With DFT (r2SCAN), we obtain for ZrTiAuN (space group Cmcm, orthorhombic) an interband ε2 (0.5 eV) of 59, an interband ε2 (0.75 eV) of 41, an interband ε2 (1 eV) of 31, an interband ε2 (1.25 eV) of 32, an interband ε2 (1.5 eV) of 28 and an interband ε2 (2 eV) of 18. With r2SCAN + spin-orbit coupling, we obtain for CoNi4Cu5 (space group C2/m) an orbital moments (spins along [−0.90 0 1], Co) of 0.068 μB and an orbital moments (spins along b, Co) of 0.067 μB. With r2SCAN+rVV10, we obtain for Cs₂KTlSb₂ (space group Ibam, orthorhombic) a computed band gap of 0.76 eV. With DFT (r2SCAN), we obtain for CeP2 (space group Cc) a magnetisation of 0.17 T. Calculations on Sr₄Nb₃O₁₀(PO₄) (space group P1, triclinic) with r2SCAN + spin-orbit coupling yield a valence spin splitting of 0.00 meV, a conduction spin splitting of 3 meV and a conduction spin splitting coefficient α of 0.08 eV Å. With DFT (r2SCAN), we obtain for Ra₂LuAg₅S₆ (space group C2/m, monoclinic) an energy above hull of 0.0 meV/atom, a cohesive energy of 3.99 eV/atom, a density of 6.79 g/cm³ and a formation energy with spin-orbit coupling of -1.174 eV/atom. With DFT (r2SCAN), we obtain for FePt₃Zn₂ (space group P4/mmm, tetragonal) a states at Fermi level with spin-orbit coupling of 0.44 per eV per atom and a cohesive energy with spin-orbit coupling of 4.28 eV/atom. Calculations on Fe₃Rh₂Pt₃ (space group Immm, orthorhombic) with DFT (r2SCAN) yield a states at Fermi level with spin-orbit coupling of 0.67 per eV per atom and a cohesive energy with spin-orbit coupling of 5.20 eV/atom. Calculations on Sr₂Eu₂P₂O (space group I4/mmm, tetragonal) with r2SCAN+rVV10 yield a reflectance (450 nm) of 29 %, a reflectance (550 nm) of 25 %, a reflectance (633 nm) of 22 % and a reflectance (650 nm) of 22 %. Calculations on Mo₄Mn₃ (space group P6/mmm, hexagonal) with DFT (r2SCAN) yield an interband ε2 (3 eV) of 23 and an interband ε2 (5 eV) of 14. Calculations on K₂PbCu(NO₂)₆ (space group Fmmm, orthorhombic) with DFT (r2SCAN) yield a volume of 13.7 Å³/atom. Experiment gives K2PbCu(NO2)6 (Fm-3) a volume of 13.81 Å³/atom (diffraction). Calculations on Ag2Se2O7 (space group P21/c) with r2SCAN + spin-orbit coupling yield a valence spin splitting of 0.00 meV, a valence spin splitting coefficient α of 0.00 eV Å, a conduction spin splitting of 0.00 meV and a conduction spin splitting coefficient α of 0.00 eV Å.